We ran DFT-r2SCAN on Li2MgGeO4 (Pc, No. 7) and found that its average volume per atom is 10.8 Å³/atom.
When ZrFeIr4 (I4/mmm, No. 139) is calculated with DFT-r2SCAN, the average volume per atom is 14.8 Å³/atom.
When FrSrSb (P63/mmc, No. 194) is calculated with r²SCAN+rVV10, the average volume per atom is 39.8 Å³/atom.
We ran r²SCAN+rVV10 on Te2Se (C2) and found that its average volume per atom is 31.4 Å³/atom.
We ran vdW-DF-cx on PbLaO2(NO3) (Cm, No. 8) and found that its average volume per atom is 15.1 Å³/atom.
We ran r²SCAN+rVV10 on Cs2Hg3Te4 (Pbcn) (no spin) and found that its average volume per atom is 37.8 Å³/atom.
When CuS (C2/m, No. 12) is calculated with DFT-PBE, the average volume per atom is 16.2 Å³/atom. In the lab, CuS (P63/mmc) shows a volume of 16.97 Å³/atom (diffraction).
We ran DFT-PBE on K4LiIO6 (C2/m, No. 12) and found that its average volume per atom is 16.3 Å³/atom. As measured, K4LiIO6 (Pbca) has a volume of 15.27 Å³/atom (diffraction).
When K3CuAg2P2 (C2/m, No. 12) is calculated with DFT-HSE06, the average volume per atom is 26.0 Å³/atom.
We ran DFT-r2SCAN on W7Al (Im-3m, No. 229) and found that its average volume per atom is 15.7 Å³/atom.
We ran DFT-PBE on Cs5CoO4 (I-4, No. 82) and found that its average volume per atom is 37.1 Å³/atom.
When C3PN3 (R3m, No. 160) is calculated with r²SCAN+D4, the average volume per atom is 23.2 Å³/atom.
We ran DFT-r2SCAN on Ba3Ti2O6(O2) (Cm, No. 8) and found that its average volume per atom is 14.6 Å³/atom.
We ran r²SCAN+rVV10 on PtI2 (P41212) and found that its average volume per atom is 32.0 Å³/atom.
We ran DFT-PBE on PrScGe (I4/mmm, No. 139) and found that its average volume per atom is 25.4 Å³/atom.
We ran DFT-r2SCAN on MgCuAs (P4/nmm, No. 129) and found that its average volume per atom is 17.5 Å³/atom. Experimentally, MgCuAs (Pnma) has a volume of 16.40 Å³/atom (diffraction).
When KTl (P-62m, No. 189) is calculated with DFT-r2SCAN, the average volume per atom is 45.1 Å³/atom.
We ran DFT-r2SCAN on PtRuTe4 (Pmn21) and found that its average volume per atom is 25.6 Å³/atom.
We ran DFT-r2SCAN on Nb2FeCoB2 (Pmc21) and found that its average volume per atom is 11.1 Å³/atom.
We ran r²SCAN+rVV10 on KCoTaCl7 (P42/mmc, No. 131) and found that its average volume per atom is 23.8 Å³/atom.
When CH5PO (C2/m, No. 12) is calculated with HSE06+D3, the average volume per atom is 10.0 Å³/atom.
When La2BiTeI (R3m, No. 160) is calculated with r²SCAN+rVV10, the average volume per atom is 40.2 Å³/atom.
We ran DFT-r2SCAN on La9P (P-31m, No. 162) (non-spin-polarized) and found that its average volume per atom is 36.5 Å³/atom.
When NaHfFeH6 (F-43m, No. 216) is calculated with DFT-PBE, the average volume per atom is 7.6 Å³/atom.
When Nb3Se4 (P63/m, No. 176) is calculated with DFT-r2SCAN, the average volume per atom is 22.0 Å³/atom. As measured, it has a volume of 21.48 Å³/atom (diffraction).
When Fe2O3 (P-31c, No. 163) is calculated with r²SCAN+U, the average volume per atom is 10.2 Å³/atom. Experiment gives Fe2O3 (R-3c) a volume of 10.09 Å³/atom (diffraction).
We ran DFT-r2SCAN on Cr3ReO6F2 (Cmmm, No. 65) and found that its average volume per atom is 10.4 Å³/atom.
When CsBa3GeCl3 (Pmmm, No. 47) is calculated with HSEsol, the average volume per atom is 36.7 Å³/atom.
We ran r²SCAN+rVV10 on BeMn4Se5 (I-4) and found that its average volume per atom is 22.9 Å³/atom.
We ran DFT-r2SCAN on La6Pd7Bi6 (C222) and found that its average volume per atom is 26.6 Å³/atom.
We ran r²SCAN+U on CrAs2O7 (P-1, No. 2) and found that its average volume per atom is 13.2 Å³/atom.
When PCl3 (P21) is calculated with r²SCAN+D4, the average volume per atom is 28.2 Å³/atom.